Simulation summary

Crystal	Space group	Functional	Result	experiment
YAuGe	P63mc	hybrid DFT (HSE06)	computed band gap 0.0 eV	band gap 0 eV (a metal, no gap)
AlCrS3	Pnma	hybrid DFT (HSE06)	computed band gap 3.0 eV	-
ZrCuZn	P-62m	DFT (r2SCAN)	resistivity times mean free path along worst axis 44.4 ×10⁻¹⁶ Ω m²	-
Y4RuIr	C2/c	DFT (r2SCAN)	elastic constant (C11) 103 GPa; elastic constant (C12) 42.9 GPa; elastic constant (C13) 48.3 GPa; elastic constant (C22) 116 GPa; elastic constant (C23) 41.6 GPa; elastic constant (C33) 121 GPa	-
RbBa2P5O15	Pc	r²SCAN shifted to the HSE06 gap	onset of direct absorption at 1 per μm 7.98 eV; computed onset above band gap 0.84 eV; onset of direct absorption at 10 per μm 8.90 eV; direct absorption at 589 nm 0.00 per μm; efficiency of an ideal solar cell 0.5 μm thick by direct absorption 0.0 %	-
Cs2Sc2HfS6	C2/m	r²SCAN+rVV10	energy above hull 0.0 meV/atom; cohesive energy 5.21 eV/atom; density 4.07 g/cm³; formation energy with spin-orbit coupling -2.014 eV/atom	-
Th7Pb	Fm-3m	DFT (r2SCAN)	mean Bader charge (Th) 0.20 e; mean Bader charge (Pb) -1.37 e	-
Hf4AlSn	I422	DFT (r2SCAN)	quadrupole coupling size (Al) 9.38 MHz; highest NQR line (Al) 2.81 MHz; field gradient Vzz (Sn) 8.60 ×10²¹ V/m²; field gradient's asymmetry (Sn) 0.00	-
Ta3AlC	Cmcm	DFT (r2SCAN)	colour CIELAB (L*) 77; colour CIELAB (a*) 0.00; colour CIELAB (b*) 4; colour CIELAB (C*) 4	-
BaSr2Ag	Pnma	DFT (r2SCAN)	mean Bader charge (Ba) 0.76 e; mean Bader charge (Sr) 0.73 e; mean Bader charge (Ag) -2.22 e	-
BaIn3Al	I4mm	DFT (r2SCAN)	volume 28 Å³ per atom	-
thallium aluminum molybdate (TlAlMo2O8)	P-3m1	DFT (r2SCAN)	distance to the next valence band 0.03 eV	-